Simulation summary

HSE06 predicts that Ag16Cd7AuSi8O32 in P1 has a calculated direct gap Eg^dir of 0.96 eV.

HSE06 gives ZnMoTeO6 in P2_12_12 a calculated direct gap Eg^dir of 4.25 eV.

HSE06 gives Mg2CdSe3 in Cc a calculated direct gap Eg^dir of 2.84 eV.

HSE06 gives CuGa3P2Se2 in P-4m2 a calculated direct gap Eg^dir of 1.57 eV and a calculated electronic band gap Eg with SOC included of 1.52 eV.

HSE06 gives K2C2O4 in Pbam a calculated direct gap Eg^dir of 4.43 eV.

r²SCANh gives Cd4ZnO5 in R3m a calculated direct gap Eg^dir of 0.83 eV, a D_calc of 6.49 g/cm^3 and a decomposition energy (negative if stable) of 110 meV atom⁻¹. As measured, Cd0.8Zn0.2O (alloy, Fm-3m) has an optical gap of 2.52 eV (film, Optical gap).

HSE06 gives wurtzite-derived Zn2SbN3 a calculated direct gap Eg^dir of 1.61 eV, a calculated electronic band gap Eg with SOC included of 1.61 eV, a D_calc of 6.30 g/cm^3 and a decomposition energy (negative if stable) of 166 meV atom⁻¹. In the lab, Zn2SbN3 (alloy, P63mc) shows a band gap of 1.55 eV (film, 4.25 K, near-band-edge photoluminescence).

HSE06 gives PtTiO4 in I4_1md a calculated direct gap Eg^dir of 2.36 eV.

HSE06 gives InAlS3 in P6_1 a calculated direct gap Eg^dir of 3.57 eV.

HSE06 gives Bi2MgTiO6 in R3 a calculated direct gap Eg^dir of 3.98 eV and a calculated electronic band gap Eg with SOC included of 3.55 eV.

HSE06 predicts that M'-ErTaO4 (remark: 4f levels left out) has a calculated direct gap Eg^dir of 6.14 eV.

HSE06 gives Cu2GeSe2S in Cc a calculated direct gap Eg^dir of 0.66 eV.

r²SCANh predicts that Cd3ZnS4 in P-43m has a calculated direct gap Eg^dir of 2.34 eV, a calculated electronic band gap Eg with SOC included of 2.32 eV, a D_calc of 4.64 g/cm^3 and a decomposition energy (negative if stable) of 14 meV atom⁻¹.

HSE06 predicts that WO3 in P2_1/c has a calculated direct gap Eg^dir of 3.11 eV and a calculated electronic band gap Eg with SOC included of 3.09 eV. Experiment gives WO3 (monoclinic, P21/c) a band gap of 2.8 eV. Experiment gives WO3 (γ, monoclinic I) a band gap of 2.6 eV (298 K).

HSE06 gives CsSnSbTe3 in P3m1 a calculated direct gap Eg^dir of 0.93 eV and a calculated electronic band gap Eg with SOC included of 0.52 eV.

HSE06 predicts that BaGa2Se2S2 in Cccm has a calculated direct gap Eg^dir of 3.55 eV.

HSE06 predicts that chalcopyrite ZnSiAs2 in I-42d has a calculated direct gap Eg^dir of 1.79 eV, a calculated electronic band gap Eg with SOC included of 1.72 eV, a D_calc of 4.66 g/cm^3 and a decomposition energy (negative if stable) of -92 meV atom⁻¹. As measured, ZnSiAs2 (I-42d) has a smallest direct gap of 2.13 eV (chalcopyrite, 298 K), a band gap of 1.7 eV (chalcopyrite, 298 K) and a density of 4.7 g/cm³ (chalcopyrite).

HSE06 gives Na4ThMo4O16 in I4_1/a a calculated direct gap Eg^dir of 5.42 eV.

HSE06 predicts that alpha-quartz SiO2 in P3221 (no spin) has a calculated direct gap Eg^dir of 8.02 eV and a D_calc of 2.56 g/cm^3. Measurements on SiO2 (P42/mnm) find an optical gap of 8.75 eV (single crystal, 290 K, optical absorption threshold). Measurements on SiO2 (β-quartz (low-temperature, trigonal), P3121) find a density of 2.65 g/cm³ (298 K).

HSE06 predicts that BaBi2O6 in P-31m has a calculated direct gap Eg^dir of 2.99 eV, a calculated electronic band gap Eg with SOC included of 2.98 eV, a D_calc of 6.94 g/cm^3 and a decomposition energy (negative if stable) of -11 meV atom⁻¹. Experimentally, BaBi2O6 (P-31m) has an optical gap of 2.6 eV (diffuse reflectance) and an optical gap of 1.93 eV (diffuse reflectance).

HSE06 predicts that PbBi4S7 in Cm has a calculated direct gap Eg^dir of 1.49 eV and a calculated electronic band gap Eg with SOC included of 0.76 eV.

HSE06+D3 gives In2AlAsSe3 in Cm a calculated direct gap Eg^dir of 1.50 eV, a calculated electronic band gap Eg with SOC included of 1.47 eV, a D_calc of 5.15 g/cm^3 and a decomposition energy (negative if stable) of 36 meV atom⁻¹.

r²SCAN predicts that La3BiCu2O8 in Amm2 has a calculated direct gap Eg^dir of 0.34 eV.

r²SCAN+rVV10 gives HgZn4TeSe4 in I-4m2 a calculated direct gap Eg^dir of 0.97 eV.

HSE06 predicts that Na2ZnTe2 in Ibam has a calculated direct gap Eg^dir of 2.80 eV and a calculated electronic band gap Eg with SOC included of 2.18 eV.

HSEsol gives monoclinic Ga2Se3 a calculated direct gap Eg^dir of 2.10 eV, a calculated electronic band gap Eg with SOC included of 2.03 eV, a D_calc of 5.14 g/cm^3 and a decomposition energy (negative if stable) of -19 meV atom⁻¹. Experiment gives Ga2Se3 (Cc) a band gap of 1.98 eV (β, 300 K, electrical) and a band gap of 1.96 eV (β, 300 K, indirect, electroabsorption).

r²SCANh predicts that AgIn(SeO4)2 in C2/m has a calculated direct gap Eg^dir of 2.76 eV, a calculated electronic band gap Eg with SOC included of 2.54 eV, a D_calc of 4.83 g/cm^3 and a decomposition energy (negative if stable) of 2 meV atom⁻¹.

HSE06 gives ZnInAsSe in R3m a calculated direct gap Eg^dir of 0.95 eV, a D_calc of 5.32 g/cm^3 and a decomposition energy (negative if stable) of 46 meV atom⁻¹.

HSE06 predicts that Ba5In2I2 in Cmce has a calculated direct gap Eg^dir of 0.19 eV and a calculated electronic band gap Eg with SOC included of 0.17 eV.

HSE06 predicts that t-LaNbO4 has a calculated direct gap Eg^dir of 5.92 eV, a D_calc of 5.80 g/cm^3 and a decomposition energy (negative if stable) of -84 meV atom⁻¹. Experimentally, LaNbO4 (monoclinic fergusonite, C2/c) has a band gap of 4.35 eV (powder, UV-vis diffuse reflectance). Experimentally, LaNbO4 (monoclinic, C2/c) has a density of 5.906 g/cm³ (powder, X-ray density, XRD unit cell).

HSE06 predicts that Cd2P2O7 in C2/c has a calculated direct gap Eg^dir of 5.19 eV and a calculated electronic band gap Eg with SOC included of 4.92 eV.

HSE06 predicts that Sc2GeTe4 in R-3m has a calculated direct gap Eg^dir of 1.53 eV and a calculated electronic band gap Eg with SOC included of 1.13 eV.